Calculated properties

formula & space group & system & functional & remark & result & experiment \\
\hline
intermetallic LaFeNi$_4$ & No. 187 & (11$\bar{2}$0) plane strained biaxially by +1.2% & DFT (LDA) & - & DOS near E$_F$ (about ±0.2 eV) 1.001 states/eV per atom; spin polarization P close to the Fermi level -60.58 %; largest on-site spin moment 2.681 μ_B & unstrained LaFeNi4 (alloy, P6/mmm): ordered moment = 2.11 μB (for Fe, 20 K, neutron powder diffraction) \\
TiAl & R-3m & - & RPBE & - & DOS near E$_F$ (about ±0.2 eV) 1.116 states/eV per atom; mean carrier speed at the Fermi energy 2.782 10⁵ m/s & - \\
TaNb$_2$CN$_2$ & No. 71 & (001) plane strained biaxially by +1.5% & DFT-PBE & - & DOS near E$_F$ (about ±0.2 eV) 0.453 states/eV per atom; total energy per atom referenced to zero strain 8.456 meV atom⁻¹; mean in-plane stress σ$_∥$ (positive = tensile) 8.078 GPa & - \\
Ni3Zn & Pm-3m & - & WC & - & DOS near E$_F$ (about ±0.2 eV) 1.032 states/eV per atom; mean carrier speed at the Fermi energy 2.487 10⁵ m/s; spin polarization P close to the Fermi level -37.64 %; largest on-site spin moment 0.433 μ_B & - \\
BaSrZrRuO$_6$ & No. 47 & - & DFT-PBE & doubtful & DOS near E$_F$ (about ±0.2 eV) 0.232 states/eV per atom; spin polarization P close to the Fermi level -71.42 %; largest on-site spin moment 1.079 μ_B & - \\
VSSe & P63mc & - & SCAN & - & DOS near E$_F$ (about ±0.2 eV) 0.744 states/eV per atom & - \\
C15 TaV$_2$ & No. 227 & - & DFT-r2SCAN & - & DOS near E$_F$ (about ±0.2 eV) 1.314 states/eV per atom & - \\
zincblende Sn$_{0.5}$Ge$_{0.5}$ & - & - & WC & doubtful & DOS near E$_F$ (about ±0.2 eV) 0.049 states/eV per atom & - \\
ordered Co$_2$Hf$_{0.5}$Zr$_{0.5}$Si$_2$ & No. 12 & - & DFT-PBEsol & - & DOS near E$_F$ (about ±0.2 eV) 0.525 states/eV per atom & - \\
Ge$_2$NbAsTe$_5$ & No. 156 & - & rev-vdW-DF2 & - & DOS near E$_F$ (about ±0.2 eV) 0.517 states/eV per atom & - \\
niobium tungsten sulfide (NbWS$_4$) & - & ultrathin sheet, isotropic in-plane strain of +4% & GFN1-xTB (tight binding) & - & DOS near E$_F$ (about ±0.2 eV) 0.934 states/eV per atom; total energy per atom referenced to zero strain 28.81 meV atom⁻¹; average in-plane stress σ$_{2D}$ (+ tensile, − compressive) 3.360 N/m & - \\
intermetallic CuInSn & No. 8 & - & DFT-PBEsol & doubtful & DOS near E$_F$ (about ±0.2 eV) 0.328 states/eV per atom & - \\
CaFe$_2$PAs & No. 107 & -3% strain applied along the [100] axis & DFT (LDA) & - & DOS near E$_F$ (about ±0.2 eV) 0.506 states/eV per atom; total energy per atom referenced to zero strain 9.764 meV atom⁻¹; longitudinal stress in uniaxial tension (+) or compression (−) -6.605 GPa & - \\
ordered Hf$_{0.6}$Zr$_{0.4}$C & No. 166 & +2% strain applied along the [0001] axis & DFT-PBE & - & DOS near E$_F$ (about ±0.2 eV) 0.147 states/eV per atom; total energy per atom referenced to zero strain 6.565 meV atom⁻¹; longitudinal stress in uniaxial tension (+) or compression (−) 8.382 GPa & - \\
intermetallic MnCo$_4$Ni$_3$ & No. 115 & +2% strain applied along the [001] axis & DFT (LDA) & - & DOS near E$_F$ (about ±0.2 eV) 1.156 states/eV per atom; spin polarization P close to the Fermi level -25.51 %; largest on-site spin moment 2.816 μ_B & - \\
WReS4 & Cm & - & DFT (LDA) & - & DOS near E$_F$ (about ±0.2 eV) 0.460 states/eV per atom & - \\
molybdenum aluminum germanide (MoAlGe) & No. 153 & (0001) plane strained biaxially by -1.2% & DFT-PBEsol & - & DOS near E$_F$ (about ±0.2 eV) 0.574 states/eV per atom; total energy per atom referenced to zero strain 5.413 meV atom⁻¹; mean in-plane stress σ$_∥$ (positive = tensile) -4.878 GPa & - \\
Ba2TiRuO6 & Fm-3m & - & RPBE & - & DOS near E$_F$ (about ±0.2 eV) 0.249 states/eV per atom; spin polarization P close to the Fermi level -90.92 %; largest on-site spin moment 1.300 μ_B & - \\
La2CuAl & P4/mmm & -1.5% uniaxial strain along [001], other dimensions held & DFT (LDA) & - & DOS near E$_F$ (about ±0.2 eV) 0.877 states/eV per atom; mean carrier speed at the Fermi energy 3.216 10⁵ m/s & - \\
cubic MoTiBa$_{2}$O$_{6}$ & Fm$\bar{3}$m & - & DFT-r2SCAN & - & DOS near E$_F$ (about ±0.2 eV) 0.359 states/eV per atom & - \\
ZrReS$_3$Te & No. 156 & +2.4% (0001) biaxial strain, out-of-plane dimension fixed & optB88-vdW & - & DOS near E$_F$ (about ±0.2 eV) 0.740 states/eV per atom & - \\
TiTa2NbC4 & Cmmm & -1.6% biaxial strain in the (001) plane & DFT-PBE & - & DOS near E$_F$ (about ±0.2 eV) 0.319 states/eV per atom; total energy per atom referenced to zero strain 11.79 meV atom⁻¹; mean in-plane stress σ$_∥$ (positive = tensile) -10.91 GPa & - \\
ordered InP$_{0.5}$Sb$_{0.5}$ & No. 8 & (001) plane strained biaxially by -1.5% & DFT-PBEsol & - & DOS near E$_F$ (about ±0.2 eV) 0.400 states/eV per atom & - \\
FeRhPdAl & Pmmm & - & DFT-r2SCAN & not the ground state & DOS near E$_F$ (about ±0.2 eV) 0.594 states/eV per atom; mean carrier speed at the Fermi energy 3.811 10⁵ m/s; spin polarization P close to the Fermi level -45.52 %; largest on-site spin moment 3.202 μ_B & - \\
rocksalt hafnium(III) nitride & - & at a pressure of 20 GPa & DFT (LDA) & - & DOS near E$_F$ (about ±0.2 eV) 0.275 states/eV per atom; mean carrier speed at the Fermi energy 11.77 10⁵ m/s & - \\
A15 Mo$_3$Ga & - & - & DFT (LDA) & - & DOS near E$_F$ (about ±0.2 eV) 0.472 states/eV per atom & - \\
titanium molybdenum telluride (TiMoTe$_4$) & No. 187 & +2.4% (0001) biaxial strain, out-of-plane dimension fixed & DFT (LDA) & - & DOS near E$_F$ (about ±0.2 eV) 0.346 states/eV per atom; total energy per atom referenced to zero strain 11.31 meV atom⁻¹; mean in-plane stress σ$_∥$ (positive = tensile) 2.996 GPa & - \\
In3PSb2 & I4/mmm & - & r2SCAN+rVV10 & - & DOS near E$_F$ (about ±0.2 eV) 0.566 states/eV per atom & - \\
barium rhenium oxide (BaReO$_3$) & No. 186 & (0001) plane strained biaxially by +1% & DFT-PBE & - & DOS near E$_F$ (about ±0.2 eV) 0.481 states/eV per atom & - \\
intermetallic CoCu$_2$Al & No. 10 & - & DFT-PBEsol & - & DOS near E$_F$ (about ±0.2 eV) 0.574 states/eV per atom; mean carrier speed at the Fermi energy 3.757 10⁵ m/s & - \\
L12 Pd$_3$Fe & - & (001) plane strained biaxially by +2.4% & DFT-PBEsol & - & DOS near E$_F$ (about ±0.2 eV) 0.867 states/eV per atom; mean carrier speed at the Fermi energy 3.051 10⁵ m/s; spin polarization P close to the Fermi level -43.81 %; largest on-site spin moment 3.247 μ_B & unstrained Pd3Fe (Cu3Au type, Pm-3m): ordered moment = 2.7 μB (for Fe) \\
PdNiGeSi & No. 31 & (001) plane strained biaxially by -2% & DFT-PBEsol & - & DOS near E$_F$ (about ±0.2 eV) 0.286 states/eV per atom; total energy per atom referenced to zero strain 8.774 meV atom⁻¹; mean in-plane stress σ$_∥$ (positive = tensile) -5.020 GPa & - \\